We ran PBEsol on cubic ScOF (space group F$\bar{4}$3m, no. 216) and found that its lowest optical phonon at the zone centre (negative if imaginary) is 262.9 cm⁻¹, its mean lattice thermal conductivity at 300 K is 6.696 W/(m K) and its mean lattice thermal conductivity at 300 K with a single isotope of each element is 6.696 W/(m K).
We ran PET-OMAD-S (machine-learned potential) on rhombohedral MgGa$_2$ (space group R32, no. 155) and found that its formation energy is -0.07 eV/atom. As measured, MgGa2 (phase not stated) has a formation enthalpy of -34.2 kJ/mol (referred to solid Mg and solid Ga).
We ran PBEsol on tetragonal NbAuAl (space group I4mm, no. 107) and found that its lowest optical phonon at the zone centre (negative if imaginary) is 114.5 cm⁻¹, its resistivity from phonons at 300 K (in the basal plane) is 36.49 μΩ cm, its resistivity from phonons at 300 K (along c) is 84.57 μΩ cm, its electron-phonon coupling constant λ is 0.794 and its electrons' mean free path at 300 K is 3.910 nm.
When rhombohedral NiF3 (space group R-3c) is calculated with HSE06 (remark: doubtful: the cell's symmetry or starting geometry may have kept it from a lower structure), the highest zone-centre vibration of the computed cell is 787.8 cm⁻¹.
We ran r2SCAN on Mo2CuRh (space group I4/mmm) (remark: doubtful) and found that its resistivity from phonons at 300 K (in the basal plane) is 53.59 μΩ cm, its resistivity from phonons at 300 K (along c) is 86.22 μΩ cm, its electron-phonon coupling constant λ is 2.078 and its electrons' mean free path at 300 K is 1.875 nm.
We ran PBEsol on rhombohedral CsRb$_2$BiF$_6$ (space group R3, no. 146) (remark: doubtful) and found that its hole mass (harmonic mean over directions) is 3.345 m_e.
We ran B3PW91 on rhombohedral Li$_2$B$_2$ZrO$_6$ (space group R$\bar{3}$m, no. 166) and found that its volume is 11.2 Å³/atom.
We ran optPBE-vdW on hexagonal Be$_5$Ti (space group P6/mmm, no. 191) and found that its volume is 9.5 Å³/atom.
When Sc3CuIn3Si2 (space group P-62m) is calculated with PBEsol, the formation energy is -0.47 eV/atom.
We ran HSE06 on Cd3ZnS3Te (space group P3m1) and found that its calculated smallest direct gap is 0.637 eV.
When triclinic Na$_2$InSbI$_3$Br$_3$ (space group P1, no. 1) is calculated with PBEsol (remark: doubtful), the mean electronic relative permittivity is 5.923 and the long-wavelength refractive index (mean over directions) is 2.434.
When WTiMo2C4 (space group Pmm2) is calculated with SevenNet-0 (machine-learned potential), the volume is 10.5 Å³/atom.
When VPt (space group Pm-3m) is calculated with rSCAN, the formation energy is -0.38 eV/atom.
When orthorhombic V$_5$Co (space group Cmmm, no. 65) is calculated with HSE06, the calculated band gap is 0.00 eV.
We ran r2SCAN on cubic Mg$_3$Zn$_5$Ge$_4$ (space group P$\bar{4}$3m, no. 215) and found that its volume is 18.8 Å³/atom.
We ran HSE06 on orthorhombic MoGaB$_4$ (space group Immm, no. 71) and found that its lowest optical phonon at the zone centre (negative if imaginary) is 43.46 cm⁻¹.
We ran AM05 on orthorhombic Hf$_6$Nb$_2$CrIn$_3$ (space group Cmmm, no. 65) (remark: doubtful: it includes the strain energy of another functional's geometry) and found that its formation energy is -0.12 eV/atom.
When rhombohedral Lu$_2$Ir$_3$Ga (space group R$\bar{3}$m, no. 166) is calculated with PET-OMat-S (machine-learned potential), the shear modulus (Hill average) is 71.79 GPa, the Young's modulus (Hill average) is 189.0 GPa, the elastic constant C11 is 298.0 GPa, the elastic constant C12 is 104.8 GPa, the elastic constant C13 is 106.7 GPa and the elastic constant C33 is 312.7 GPa.
When RuRhPtAl3 (space group Amm2) (+3% biaxial strain in the (001) plane, other dimensions held) is calculated with r2SCAN, the lowest optical phonon at the zone centre (negative if imaginary) is 97.79 cm⁻¹.
When tetragonal Ag$_2$AlBS$_4$ (space group I$\bar{4}$, no. 82) (+1.5% biaxial strain in the (001) plane) is calculated with r2SCAN, the lowest optical phonon at the zone centre (negative if imaginary) is 36.53 cm⁻¹, the mean electronic relative permittivity is 6.039, the long-wavelength refractive index (mean over directions) is 2.457 and the birefringence (extraordinary less ordinary index) is -0.118.
We ran N12-SX on rhombohedral CsKLiP (space group R3m, no. 160) and found that its calculated band gap is 0.19 eV.
We ran vdW-DF2 on AuCd-type MoIr (+1% biaxial strain in the (001) plane) and found that its lowest optical phonon at the zone centre (negative if imaginary) is 68.23 cm⁻¹.
We ran PBEsol on hexagonal Mg$_6$SeS$_5$ (space group P$\bar{6}$2m, no. 189) and found that its bulk modulus is 75 GPa.
When rhombohedral In$_2$Ga$_2$Al$_3$As$_7$ (space group R3m, no. 160) (on the lattice of In2Ga2Al3P7) is calculated with PBE0-1/3+SOC, the calculated band gap is 2.26 eV.
When MgO (-1% uniaxial strain along [001]) is calculated with PBEsol, the volume is 9.3 Å³/atom. Experiment gives unstrained MgO (Fm-3m) a volume of 9.35 Å³/atom (300 K, diffraction).
When tetragonal Mg$_2$Zn$_3$Te$_5$ (space group I$\bar{4}$m2, no. 119) (-0.75% uniaxial strain along [110]) is calculated with r2SCAN+D4, the energy relative to the unstrained cell is 0.172 meV/atom and the uniaxial stress, positive in tension is -0.240 GPa.
When monoclinic Co$_2$NiGe$_3$ (space group C2/m, no. 12) is calculated with r2SCAN (remark: doubtful: it relaxed to a cell whose proportions differ from the given one's by over 8%), the lowest optical phonon at the zone centre (negative if imaginary) is 77.20 cm⁻¹.
We ran PET-MAD-S 1.6 (machine-learned potential) on rhombohedral In$_5$Al$_2$As$_4$P$_3$ (space group R3m, no. 160) and found that its lowest optical phonon at the zone centre (negative if imaginary) is 28.73 cm⁻¹.
We ran optB86b-vdW+U on tetragonal zircon BiVO4 (space group I41/amd) and found that its calculated band gap is 2.95 eV.
We ran rVV10 on trigonal HfPt$_3$S$_8$ (space group P$\bar{3}$m1, no. 164) (-1.5% biaxial strain in the (0001) plane) and found that its lowest optical phonon at the zone centre (negative if imaginary) is 21.48 cm⁻¹.
We ran r2SCAN on orthorhombic Li$_4$Mg$_2$Cd$_2$Bi$_3$Sb (space group Fmm2, no. 42) and found that its density is 5.604 g/cm³, its mean distance to the nearest neighbour is 2.906 Å, its lattice constant a is 9.587 Å, its lattice constant b is 9.591 Å, its lattice constant c is 13.53 Å and its mean distance from Bi to its 8 nearest neighbours is 2.945 Å.
We ran rVV10 on trigonal Sn$_4$S$_2$Se$_5$Te (space group P3m1, no. 156) and found that its density of states within about 0.4 eV of the Fermi level is 0.244 states/eV per atom.